Within PBE, As incorporated on the S sublattice in a sheet of HfSSe (sublattice concentration 1/12) is found to have a calculated widest gap in the density of states around EF of 0.777 eV and a calculated E_gap (HOMO-LUMO) of 0.000 eV.
Within WC, the (110) surface of CaMgGe (space group F-43m) (4.8 Å film) (remark: doubtful: it includes the strain energy of another functional's geometry) is found to have a surface energy per unit area of 0.78 J/m^2.
The (110) surface of diamond cubic Si (space group Fd-3m) (11.6 Å film, hydrogen-capped) was studied in PBEsol, where its valence band maximum below the vacuum level equals 4.66 eV.
In5GaP5Sb (space group P3m1) was studied in rSCAN, where its formation enthalpy equals -0.32 eV/atom.
Within r2SCAN, the (10-10) surface plane of platinum diantimonide (PtSb2) (space group P-3m1) (6.9 Å thick film) (remark: doubtful: it includes the strain energy of another functional's geometry) is found to have a surface energy per unit area of 0.64 J/m^2.
Within PBE, O3-type NaRuO2(11-20) (4.7 Å thick film) is found to have a work function of 2.93 eV.
Within PBEsol, CsRbSnCl6 (space group F-43m) is found to have a density ρ of 3.416 g/cm^3, a ⟨dNN⟩ of 2.708 angstrom, an a of 10.22 angstrom, a mean bond length at the Cs site for 12-fold coordination of 3.617 angstrom and a mean bond length at the Rb site for 12-fold coordination of 3.617 angstrom.
Within rev-vdW-DF2, a sheet of CdI2-type FeBr2 (space group P-3m1) (3 layers) is found to have a work function of 5.42 eV.
Ge3C(100) (space group P-4m2) (12.7 Å thick film) was studied in PBEsol, where its calculated band gap Eg equals 0.00 eV.
Within PBEsol, Au3Zn(111) (space group Pm-3m) (11.6 Å thick film) is found to have a work function of 5.11 eV.
SrAl2Si2(11-20) (space group P-3m1) (10.4 Å thick film) was studied in PBEsol, where its ⟨dNN⟩ equals 2.608 angstrom, its film thickness (nucleus to nucleus) equals 8.648 angstrom and its separation of the closest pair of atoms equals 2.438 angstrom.
Within WC, HfZrW4 (space group F-43m) is found to have a density of states within about 0.4 eV of the Fermi energy of 0.475 states/eV per atom.
In the lab, YN (Fm-3m) shows a smallest direct gap of 1.45 eV (powder, optical absorption edge). Within HSE06@PBE, rock-salt YN (space group Fm-3m) is found to have a calculated smallest valence-to-conduction band gap at the same k-point of 1.735 eV.
chalcopyrite magnesium silicon arsenide was studied in r²SCAN+rVV10, where its elastic constant C44 equals 47.38 GPa, its ν (Hill average) equals 0.296, its polycrystalline longitudinal elastic wave velocity vl equals 5.495 km/s, its transverse elastic wave velocity in the polycrystal equals 2.957 km/s and its Debye temperature ΘD from the average sound velocity equals 344.6 K.
Within MACE-MPA-0+D3(BJ) (machine-learned potential), a nanosheet of WMoSe3Te (space group P2/m) (1-layer slab) is found to have a cleavage energy Ecl of 0.51 J/m^2.
ScAlIn2O6 (space group R3) was studied in PW91, where its average electron effective mass equals 0.31 m0.